Computed values

tetragonal yttrium orthoniobate [I4₁/a] by PBEsol => calculated band gap 3.8 eV; vs experiment: YNbO4 (C2/c): band gap = 4.4 eV (transmittance)
orthorhombic La₂ScTa [Pmm2] by vdW-DF-cx => calculated band gap 0.0 eV
InBAs2 [R3m] by PW91 => calculated band gap 0.0 eV
orthorhombic WSiC₂ [Pmn2₁], +1.5% biaxial strain in the (010) plane by r2SCAN => calculated band gap 0.0 eV
zincblende indium monophosphide by GW (G₀W₀@PBE) => calculated band gap 1.2 eV; vs experiment: band gap = 1.29 eV (zinc-blende)
hexagonal zinc thioindate [P6₃mc], -3% uniaxial strain along [1-100] by HSE06+D3(BJ)-ATM => calculated band gap 0.9 eV; vs experiment: unstrained ZnIn2S4 (P63mc): band gap = 2.46 eV (powder, diffuse reflectance)
triclinic ordered Ge₀.₅Si₀.₅O₂ [P1], C2 order with 25% unlike pairs by SCAN => calculated band gap 4.2 eV
rhombohedral SbTe₃ [R3m], at 2 GPa by PBEsol => calculated band gap 0.0 eV
monoclinic ordered Ba₀.₅Sr₀.₅TiO₃ [Pm], +2.25% uniaxial strain along [010] by MS2 (remark: doubtful: the cells may differ in a second way, such as a distortion that only some of them made, so their differences needn't come from the stated change) => calculated band gap 2.2 eV; vs experiment: Ba0.5Sr0.5TiO3 (alloy, Pm-3m): optical gap = 3.96 eV (film)
trigonal PbSi₇C₈ [P3m1] by r2SCAN => calculated band gap 0.4 eV
orthorhombic Al₃As₂Sb [C222] by PBEsol+D3 => calculated band gap 0.8 eV
Li4TaBiNb2O12 [R3] by optB88-vdW => calculated band gap 2.0 eV